| crystal | space group | case | functional | remark | result | observed |
|---|---|---|---|---|---|---|
| LiZrPtTl | F-43m, No. 216 | - | r²SCAN+rVV10 | - | density 11.88 g/cm3; E<sub>coh</sub> per atom 4.67 eV/atom | - |
| B<sub>4</sub>MgN<sub>2</sub>Sc<sub>2</sub>Zr | R-3m | - | DFT-r2SCAN | - | mean atomic volume 10.6 Å³/atom | - |
| ordered Ge<sub>0.25</sub>Si<sub>0.75</sub>C | I-42m, No. 121 | temperature: 300 | Boltzmann equation in PET-MAD, on a structure that the potential relaxed and DFT didn't | - | ratio of coherences' conductivity κ<sub>C</sub> to total lattice thermal conductivity at room temperature (Boltzmann equation, machine-learned force field) 0.07 %; MLIP-BTE ratio of four-phonon to total scattering for heat-conducting modes at room temperature 1.2 %; phonon mean free path at 50% cumulative lattice thermal conductivity at room temperature (BTE, machine-learning potential) 719.9 nm; κ<sub>lat</sub> (a axis, 300 K, MLIP-BTE) 180.71 W m⁻¹ K⁻¹; κ<sub>L</sub> along b at room temperature (BTE, MLIP) 180.71 W m⁻¹ K⁻¹; lattice thermal conductivity κ<sub>L</sub> in the c direction at room temperature from the phonon BTE with a machine learning interatomic potential 177.99 W m⁻¹ K⁻¹ | - |
| Ag2HgCl4 | Cmmm | - | r²SCAN+rVV10 | - | mean atomic volume 23.5 Å³/atom | - |
| Sr<sub>5</sub>Pd<sub>4</sub>S | P-4m2, No. 115 | - | DFT-r2SCAN | - | computed E<sub>gap</sub> 0.00 eV | - |
| NiAs-type MgPo (10-10) | - | - | r²SCAN+rVV10 | - | surface energy σ 0.52 J/m^2 | - |
| K<sub>12</sub>WO<sub>6</sub> | P-3, No. 147 | - | DFT-r2SCAN | - | spectral width of the transparent region above the lowest plasmon frequency 2.06 eV; spectral width of the hyperbolic region 0.18 eV; CIE 1976 a,b chroma 99; lightness L* 75; a* 20; b* 97 | - |
| ZnBeSe<sub>2</sub> | P-4m2, No. 115 | temperature: 300, grain: 20 | Boltzmann equation in PET-MAD, on a structure that the potential relaxed and DFT didn't | - | ratio of coherences' conductivity κ<sub>C</sub> to total lattice thermal conductivity at room temperature (Boltzmann equation, machine-learned force field) 0.00 %; MLIP-BTE ratio of four-phonon to total scattering for heat-conducting modes at room temperature 9.0 %; phonon mean free path at 50% cumulative lattice thermal conductivity at room temperature (BTE, machine-learning potential) 121.7 nm; κ<sub>lat</sub> (a axis, 300 K, MLIP-BTE) 27.67 W m⁻¹ K⁻¹; κ<sub>L</sub> along b at room temperature (BTE, MLIP) 27.67 W m⁻¹ K⁻¹; lattice thermal conductivity κ<sub>L</sub> in the c direction at room temperature from the phonon BTE with a machine learning interatomic potential 19.72 W m⁻¹ K⁻¹ | - |
| ordered Hf<sub>0.375</sub>Zr<sub>0.5</sub>Ti<sub>0.125</sub>O<sub>2</sub> | I-4m2, No. 119 | - | DFT-r2SCAN | - | static dielectric constant 34.2 | - |
| BiMgO<sub>3</sub> | R3, No. 146 | - | DFT-r2SCAN | - | κ<sub>ph</sub>,a (300 K, r2SCAN BTE) 3.50 W m⁻¹ K⁻¹; b-axis κ<sub>l</sub> at room temperature obtained by solving the BTE with the r²SCAN functional 3.50 W m⁻¹ K⁻¹; lattice thermal conductivity κ<sub>L</sub> in the c direction at room temperature from the phonon BTE with the r2SCAN functional 3.61 W m⁻¹ K⁻¹; Λ at κ<sub>cum</sub>/κ<sub>L</sub> = 0.5 (r2SCAN phonon BTE, 300 K) 55.5 nm; lattice contribution to the thermal conductivity at room temperature (directional average, single isotope per element, r2SCAN + BTE) 3.54 W m⁻¹ K⁻¹; four-phonon scattering fraction for heat-carrying modes at room temperature from the Boltzmann transport equation with r2SCAN 5.6 % | - |
| WO<sub>3</sub> | P2<sub>1</sub>/c, No. 14 | - | r²SCAN+U | - | electronic part of the relative permittivity (ε<sub>el</sub>) 5.27; minimum optical phonon frequency at q = 0 57 cm-1; maximum phonon frequency ω<sub>max</sub> at Γ (with NAC) 1072 cm-1; wavenumber of the lowest infrared-active vibration 133 cm-1; zero-frequency birefringence 4.96 | WO3 (phase not stated): electronic permittivity = 5 (298 K, evaporated film) |
| Tl2PdAs4Se8 | P-1 | (001) surface | r²SCAN+rVV10 | - | surface energy σ 0.20 J/m^2 | - |
| TiOF | P4/mmm, No. 123 | - | r²SCAN, for the best-conducting or the mean polarisation | - | E<sub>pl</sub> of the lowest plasmon mode (best-conducting or average polarization) 2.98 eV | - |
| MgGaSiAs<sub>3</sub> | P222<sub>1</sub>, No. 17 | - | r²SCAN+rVV10 | - | shear modulus 37 GPa; Young's modulus 93 GPa | - |
| LiLaPt2O4 | P42/mmc | temperature: 300 | DFT-HSE06 | - | lattice part of the thermal conductivity parallel to c at room temperature (Boltzmann transport theory, HSE06 hybrid DFT) 13.63 W m⁻¹ K⁻¹ | - |
| As<sub>2</sub>S<sub>3</sub> | P6<sub>3</sub>, No. 173 | temperature: 600, bands: hse06, carriers: electrons, doping: 21 | r²SCAN's bands fitted to HSE06's (with spin-orbit coupling) | - | SOC-included HSE06 gap of the input bands 2.16 eV | - |
| Sc<sub>8</sub>C<sub>3</sub>S<sub>5</sub> | R-3m, No. 166 | - | DFT-r2SCAN | - | formation energy from the elements -1.71 eV/atom | - |
| ordered Sr<sub>0.5</sub>Ca<sub>0.5</sub>CoN | Pmmm, No. 47 | - | DFT-r2SCAN | - | total magnetic moment per atom 0.00 μB per atom | - |
| AcVO<sub>4</sub> | P2<sub>1</sub>/c, No. 14 | temperature: 600, mass of: Ac, mass: 138.9 | Boltzmann equation in r²SCAN, with Ac's mass set to 138.9 | - | coherence fraction κ<sub>C</sub>/(κ<sub>P</sub> + κ<sub>C</sub>) at 600 K from r2SCAN BTE calculations with one element's mass modified 33.00 %; four-phonon scattering fraction for heat-carrying modes at 600 K from the Boltzmann transport equation with r2SCAN and an altered atomic mass for one element 16.0 %; phonon mean free path at 50% cumulative lattice thermal conductivity at 600 K (BTE, r2SCAN, one element's mass changed) 6.6 nm; lattice thermal conductivity along the a axis at 600 K from the Boltzmann transport equation in r2SCAN with the atomic mass of one element changed 1.41 W m⁻¹ K⁻¹; κ<sub>L</sub> along b at 600 K (r2SCAN, phonon BTE, modified mass for one element) 1.48 W m⁻¹ K⁻¹; c-axis lattice thermal conductivity at 600 K from the Boltzmann transport equation in r2SCAN with the atomic mass of one element altered 1.81 W m⁻¹ K⁻¹ | - |
| TlYSiO<sub>4</sub> | Pnma, No. 62 | - | DFT-r2SCAN | - | formation energy from the elements -2.85 eV/atom | - |
| Mg<sub>4</sub>NiO<sub>5</sub> | R-3m, No. 166 | - | r²SCAN+U | - | density 4.23 g/cm3; E<sub>hull</sub> (compound itself excluded from the hull) 10 meV per atom | - |
| InSe2 | C2/m | - | r²SCAN+rVV10 | - | computed E<sub>gap</sub> 0.49 eV | - |
| NH4Zn4RhZr3F24 | P1 | (010) surface | r²SCAN+rVV10 | may be polar | surface energy σ 0.45 J/m^2 | - |
| LuZrCo<sub>4</sub> | F-43m, No. 216 | - | DFT-PBEsol | - | incompressibility 187 GPa | - |
| AgNiCoO4 | Pbcm | - | DFT-r2SCAN | - | mean atomic volume 11.8 Å³/atom | - |
| ThNiSn | F-43m | - | DFT-r2SCAN | - | computed direct gap E<sub>g</sub>^dir 0.53 eV | - |
| NaCa<sub>2</sub>C<sub>6</sub>S<sub>2</sub> | P2<sub>1</sub>/m, No. 11 | - | phonons alone in r²SCAN, at 300 K | - | electron MFP at room temperature (r²SCAN, incl. SOC correction if any) 34.5 nm; intrinsic (phonon-limited) resistivity ρ<sub>e</sub>-ph at room temperature (r²SCAN plus SOC correction, if any) 8.94 μΩ cm | - |
| NiGe(BO<sub>3</sub>)<sub>2</sub> | R-3, No. 148 | temperature: 300 | r²SCAN+U | - | four-phonon contribution to the total scattering rate of heat-carrying phonons at room temperature (BTE, r2SCAN+U) 3.0 %; thermal-conductivity-weighted median phonon mean free path Λ<sub>50</sub> at room temperature (Boltzmann transport, r2SCAN with Hubbard U) 56.4 nm | - |
| In<sub>4</sub>Te<sub>3</sub> | R-3m, No. 166 | - | vdW-DF-cx | - | total magnetic moment per atom 0.00 μB per atom | - |
| NbO | Pm-3m, No. 221 | - | DFT-r2SCAN | - | mean atomic volume 12.5 Å³/atom | volume = 12.44 Å³/atom (diffraction) |
| paraelectric LiNbO3 | R-3c | wavelength: 193 | HSE06 with independent particles, at long wavelengths | - | long-wavelength refractive index (HSE06-IPA) 2.19; static birefringence Δn (HSE06, IPA) 0.057 | LiNbO3 (R3c): refractive index = 2.31, size of the birefringence = 0.086 (single crystal, at 633 nm) |
| ZnMnO<sub>3</sub> | R-3, No. 148 | temperature: 300 | r²SCAN+U | - | four-phonon contribution to the total scattering rate of heat-carrying phonons at room temperature (BTE, r2SCAN+U) 12.0 %; thermal-conductivity-weighted median phonon mean free path Λ<sub>50</sub> at room temperature (Boltzmann transport, r2SCAN with Hubbard U) 56.4 nm | - |